Computed values

LDA run on wurtzite cadmium selenide (P63mc, No. 186), (10-10) surface, 3.7 Å thick finished: calculated minimum direct energy gap = 1.636 eV; vs measured: bulk CdSe (hexagonal, P63mc): band gap 1.74 eV
HSE06 run on SnTlRbF6 (P3m1, No. 156), (11-20) surface, 9.3 Å thick finished: calculated minimum direct energy gap = 6.215 eV
HSE06@PBE run on MgGeN2 (P3m1) finished: calculated minimum direct energy gap = 1.386 eV; vs measured: MgGeN2 (Pna21): band gap 4.28 eV (film, optical transmittance)
HSE06 run on ZnCdMgO3 (P21/m, No. 11) finished: calculated minimum direct energy gap = 2.758 eV
r2SCAN run on Cd4CsAs3 (R-3m, No. 166), (11-20) surface, 4.5 Å thick finished: calculated minimum direct energy gap = 1.405 eV
HSE03 run on LaCuOSe (P4/nmm), (100) surface, 8.0 Å film finished: calculated minimum direct energy gap = 2.273 eV; vs measured: bulk LaCuOSe (ZrCuSiAs type, P4/nmm): band gap 2.8 eV
rVV10 run on HfSSe (P3m1, No. 156), 2D sheet, 2-layer finished: calculated minimum direct energy gap = 1.614 eV
HSE06@PBE run on zinc-blende GaP (F-43m) finished: calculated minimum direct energy gap = 2.734 eV; vs measured: smallest direct gap 2.78 eV (E0 end point of the alloy series)
PBE run on Ti2N2O (Cmc21, No. 36), (110) surface, 15.6 Å thick (remark: doubtful: the cells may differ in a second way, such as a distortion that only some of them made, so their differences needn't come from the stated change) finished: calculated minimum direct energy gap = 0.960 eV
PBE run on Li2Bi2Se3S (Imm2) finished: calculated minimum direct energy gap = 0.681 eV
HSE06@PBE run on GeSnSSe (R3m), (11-20) surface, 4.0 Å film finished: calculated minimum direct energy gap = 2.094 eV
MS2 run on copper(I) chloride, (110) thin film, ca. 9 Å thick finished: calculated minimum direct energy gap = 1.283 eV